Simulation summary

Al$_2$CS (I$\bar{4}$2d, tetragonal)
functional: HSEsol
calculated band-gap energy: 2.42 eV

InGa$_2$AlAs$_4$ (Pm, monoclinic), uniaxial strain ∥ [100]: -0.75%
functional: PBE0@PBE
calculated band-gap energy: 1.67 eV

Sc$_3$VRu$_4$ (R$\bar{3}$m, rhombohedral), (0001) biaxial strain, ε = -1.5%
functional: PBEsol
calculated band-gap energy: 0.00 eV

Ag4Cd2SiGeS8 (Pm), -1% biaxial strain in the (001) plane
functional: PBEsol
calculated band-gap energy: 0.83 eV

CsCuF6 (R-3), on the lattice of CsAuF6
functional: r2SCAN+rVV10+SOC
calculated band-gap energy: 1.30 eV

C$_6$H$_8$I$_4$Hg$_2$N$_2$ (P$\bar{1}$, triclinic)
functional: r2SCAN+D3(BJ)
calculated band-gap energy: 2.51 eV

MnPd$_2$Co (I4/mmm, tetragonal)
functional: PBEsol
calculated band-gap energy: 0.00 eV

HfWCSi (R3m, rhombohedral)
functional: rSCAN
calculated band-gap energy: 0.00 eV

Ag$_{13}$In$_3$ (Amm2, orthorhombic), ε = +2% along [100], all other strain components zero
functional: LDA
calculated band-gap energy: 0.00 eV

CoNiGe2Si2 (R3m), +3% biaxial strain in the (0001) plane
functional: HSE06
calculated band-gap energy: 0.00 eV

Mn$_4$Al$_4$Si$_3$Ge (I4mm, tetragonal), NM calculation
functional: v2-sregTM
calculated band-gap energy: 0.00 eV

TiAu$_2$ (I4/mmm, tetragonal), strained +2.4% in shear between [100] and [001]
functional: r2SCAN
calculated band-gap energy: 0.00 eV

CoPtNi2Si4 (I4mm), +2.4% biaxial strain in the (001) plane
functional: HISS
calculated band-gap energy: 0.00 eV

niobium oxydiiodide (C2/m, monoclinic)
functional: DD-r2SCANH
calculated band-gap energy: 1.70 eV
measured: NbOI2 (C2): optical gap 1.74 eV (nanostructure, 100 nm, optical absorption)

carbon monoxide (Pnma, orthorhombic), external pressure of 0.5 GPa
functional: mBJ
calculated band-gap energy: 7.91 eV

Na$_2$TiN$_2$ (P$\bar{3}$m1, trigonal), at the lattice parameters of Cu$_2$TiN$_2$
functional: r2SCAN+SOC
remark: doubtful: the gap is so narrow that the bands may be crossed or inverted
calculated band-gap energy: 0.08 eV